Computed values

When Ge$_{2}$HfZrO$_{6}$ in P4/mmm is calculated with PBEsol (remark: doubtful), the conduction-band effective mass is 0.27 m_e.
When a 2D sheet of Hf$_{4}$SSe$_{7}$ is calculated with HSE06, the ionisation energy is 6.2 eV.
When Sn2Si3Ge4C in P3m1 (at 8 GPa) is calculated with r²SCAN (remark: doubtful: the k-mesh, or the interpolation on it, may be too coarse), the total density of states (TDOS) at E$_{F}$ is 0.223 states/eV per atom.
When Ti$_{3}$Mo$_{3}$C$_{2}$N$_{4}$ in P$\bar{3}$m1 is calculated with PBE (remark: doubtful: it includes the strain energy of another functional's geometry), the formation energy per atom is -0.6 eV per atom.
We ran TPSS on Ni2AgCuAl2 in Amm2 (+3.6% biaxial strain in the (001) plane) and found that its near-Fermi-level density of states (DOS, window half-width ≈ 0.2 eV) is 0.412 states/eV per atom.
We ran PBEsol on Cs3YBr6 in Fm-3m and found that its cell volume per atom is 45 Å^3/atom.
When FeCoPt2B2 in Fmm2 is calculated with PET-OMat-S (machine-learned potential), the formation energy per atom is 0.0 eV per atom.
We ran PBE on PdNiIn2Sn4 in P-3m1 and found that its near-Fermi-level density of states (DOS, window half-width ≈ 0.2 eV) is 0.435 states/eV per atom.
When SrZrO$_{2}$Br$_{2}$ in P4mm is calculated with LDA, the calculated minimum direct band gap is 2.062 eV.
When GeSc2Te4 in I-4m2 is calculated with PBE, the calculated minimum direct band gap is 0.229 eV.
We ran r²SCAN on rock-salt LiCl in Fm-3m (+2% biaxial strain in the (001) plane, other dimensions held) and found that its calculated band gap is 7.0 eV. When unstrained LiCl (Fm-3m) is measured, the band gap is 9.4 eV.
When Sr$_{2}$PbTiO$_{6}$ in P4/mmm is calculated with RPBE, the calculated band gap is 0.5 eV.
When MnCoNi$_{2}$ in Pmmm is calculated with LDA, the net spin moment is 0.0 μB per atom.
We ran PBE on Li4InGe in P-6m2 and found that its near-Fermi-level density of states (DOS, window half-width ≈ 0.2 eV) is 0.324 states/eV per atom.
We ran r²SCAN on HfZrS2Se2 in Cm (+2.25% uniaxial strain along [001]) and found that its calculated band gap is 0.8 eV.
When WMoCSi in Pmm2 ((100) plane strained biaxially by +1%) is calculated with PET-OMAD-S (machine-learned potential), the cell volume per atom is 13 Å^3/atom.
When Li2MgMnPd4 in R-3m is calculated with PET-OMat-S (machine-learned potential) (remark: without LO-TO splitting), the highest Γ-point phonon frequency is 374 cm⁻¹.
When LuScTa$_{2}$O$_{8}$ in Cm (uniaxial strain ε = -2% along [100]) is calculated with PW91, the conduction-band effective mass is 0.94 m_e.
When CoAu$_{2}$Ag in Pmm2 ((001) in-plane biaxial strain of +1.5%, no out-of-plane cell relaxation) is calculated with PBE, the mean NN distance is 2.825 angstrom, the shortest center-to-vertex distance in the Ag coordination polyhedron is 2.825 angstrom and the longest center-to-vertex distance in the Ag coordination polyhedron is 2.946 angstrom.
When TiO$_{2}$ in P3$_{1}$21 (uniaxial strain ε = +1.5% along [0001]) is calculated with Buckingham (force field), the cell volume per atom is 21 Å^3/atom. Experimentally, unstrained TiO2 (P42/mnm) has a volume of 10.40 Å³/atom (diffraction).
When KCuZrS$_{3}$ in Cmcm ((100) plane strained biaxially by +2%) is calculated with LDA, the cell volume per atom is 20 Å^3/atom.
When chalcopyrite CuGaSe$_{2}$ ((001) in-plane biaxial strain of +1.5%, no out-of-plane cell relaxation) is calculated with LDA, the elastic strain energy is 4.732 meV per atom and the ⟨σ$_{∥}$⟩ (tension positive) is 2.387 GPa.
We ran GW (G0W0 from PBE) on SnGeSi2O8 in C2/m and found that its calculated band gap is 4.8 eV.
When ZrMnGa$_{2}$ in Cmmm is calculated with AM05, the near-Fermi-level density of states (DOS, window half-width ≈ 0.2 eV) is 0.618 states/eV per atom, the DOS spin polarization near E$_{F}$ is 1.79 % and the max. atomic spin moment m$_{s}$ is 2.671 Bohr magnetons.
When LaBi$_{2}$ in Cmce is calculated with optB88-vdW (remark: doubtful), the near-Fermi-level density of states (DOS, window half-width ≈ 0.4 eV) is 0.447 states/eV per atom.
We ran r²SCAN on MnRhNiSn in F$\bar{4}$3m (20 GPa) and found that its net spin moment is 1.1 μB per atom. Experiment gives MnRhNiSn (L2_1 Heusler, Fm-3m) at ambient pressure a saturation moment per atom of 1.01 μB.
We ran LDA on Ti$_{3}$InN$_{4}$ in Pm$\bar{3}$m (remark: doubtful) and found that its Hill-averaged shear modulus G$_{H}$ is 151.1 GPa.
When In$_{3}$Ga$_{3}$P$_{4}$As$_{2}$ in Cm is calculated with r²SCAN (remark: doubtful: it includes the strain energy of another functional's geometry), the formation energy per atom is -0.4 eV per atom.
We ran EAM (force field) on Fe$_{4}$Pt$_{3}$Pd in Cmmm ((010) plane strained biaxially by -0.5%) and found that its elastic strain energy is 0.574 meV per atom and its ⟨σ$_{∥}$⟩ (tension positive) is -1.417 GPa.
We ran LAK on HfSi$_{4}$CGe$_{4}$ in R3m (remark: doubtful: it includes the strain energy of another functional's geometry) and found that its formation energy per atom is 0.5 eV per atom.
When MnSnO3 in R-3 (on the lattice of MnGeO3) is calculated with r²SCAN, the max. atomic spin moment m$_{s}$ is 4.447 Bohr magnetons.
We ran r²SCAN on ZrMoO$_{5}$ in I4mm (remark: doubtful) and found that its directionally averaged hole effective mass (harmonic mean) is 1.556 m_e.